First-principles data

## LiRhIn2 (space group Fm-3m)
PBE results
B0: 91 GPa

## L21 InAg2La
PET-MAD-S 1.6 (machine-learned potential) results
volume per atom: 23.3 Å^3/atom
observed: volume 22.90 Å³/atom (diffraction)

## W3MoGeSi7 (space group Imm2)
SevenNet-0 (machine-learned potential) results
formation energy per atom: -0.40 eV per atom

## CaAl2Si2-type Cd2BaAs2
r2SCAN results
volume per atom: 27.8 Å^3/atom

## orthorhombic W3Ta2 (space group Fmmm), ε_[100] = +2%, uniaxial
PET-OMat-S (machine-learned potential) results
volume per atom: 17.0 Å^3/atom

## hexagonal Y4As2Te3 (space group P-6m2)
PBE results
lowest zone-centre optic mode frequency (negative when imaginary): -28.96 cm^-1

## BeCd2ZnSe4 (space group Pm), +1.5% biaxial strain in the (100) plane
PET-MAD-S 1.6 (machine-learned potential) results
volume per atom: 24.7 Å^3/atom

## tetragonal Ni2YSi2 (space group I4/mmm)
PBEsol results
lattice parameter along the a axis: 3.927 Å
length of lattice vector c: 9.460 Å
ρ: 5.975 g/cm3
average nearest-neighbor distance ⟨dNN⟩: 2.430 Å
shortest bond length from Y to its first coordination sphere: 3.026 Å
longest Y bond length in the first coordination shell: 3.074 Å
observed: a = 3.955, c = 9.568 Å (powder, X-ray diffraction)